Computed values

Within B3LYP, α-sodium tetraborate is found to have an a of 6.597 angstrom, a cell length b of 8.785 angstrom, a c-axis lattice parameter of 10.593 angstrom, an α of 93.22 degrees, an angle between the a and c axes of 94.30 degrees and a γ of 90.84 degrees.
Pd2Si (P-62m) was studied in DFT-HSE06, where its Debye temperature TD equals 336 K. As measured, it has a Debye temperature of 337 K (calorimetric, low-temperature specific heat).
PrB6 (Pm-3m) was studied in revPBE+D3, where its formation energy per atom equals -0.5 eV/atom.
orthorhombic lead tetraborate (PbB₄O₇) (Pmn2₁) was studied in DFT-PBEsol, where its a equals 10.851 angstrom, its cell length b equals 4.455 angstrom and its c-axis lattice parameter equals 4.245 angstrom. In experiments on it, a = 10.86, b = 4.463, c = 4.251 Å (293 K, diffraction, on the paper's own axes).
Within SCAN, monoclinic CuBa₂TeO₆ (C2/m) (remark: without LO-TO splitting) is found to have a maximum zone-center phonon frequency (no LO-TO splitting) of 703 cm⁻¹.
tetragonal bismuth copper oxyselenide (BiCuOSe) (P4/nmm) was studied in DFT (LDA), where its theoretical band gap equals 0.3 eV. Measurements on BiCuOSe (P4/nmm) find an optical gap of 0.8 eV (at room temperature, by diffuse reflectance, on a powder).
B3 aluminum phosphide was studied in revPBE, where its formation energy per atom equals -0.6 eV/atom. In the lab, AlP (F-43m) shows a formation enthalpy of -164.5 kJ/mol (298 K, relative to white phosphorus).
FeB-type zirconium monosilicide was studied in PBE0, where its a equals 6.974 angstrom, its cell length b equals 3.786 angstrom and its c-axis lattice parameter equals 5.291 angstrom. When ZrSi (Pnma) is measured, a = 6.993, b = 3.784, c = 5.3 Å (powder, Debye-Scherrer XRD, on the paper's own axes).
Within r2SCAN+D4, orthorhombic lanthanum scandate (Pnma) is found to have an a of 5.779 angstrom, a cell length b of 8.076 angstrom and a c-axis lattice parameter of 5.667 angstrom. As measured, it has a = 5.791, b = 8.095, c = 5.68 Å (diffraction, on the paper's own axes).
Within r2SCAN0, X2-Y2SiO5 (C2/c) is found to have a formation energy per atom of -3.7 eV/atom. When it is measured, the formation enthalpy is -2868 kJ/mol, or -3.716 eV/atom (high-temperature drop solution calorimetry).
Within revPBE, Ho-211 (CuHo₂BaO₅) (remark: in its own antiferromagnetic order; 4f moments left out) is found to have a net spin moment of 0.0 Bohr magnetons per atom.
Within G₀W₀@PBE, CsCl-type cesium bromide (on the r2SCAN+rVV10 structure) is found to have a theoretical direct gap Eg^dir of 7.08 eV. In the lab, it shows a band gap of 7.3 eV.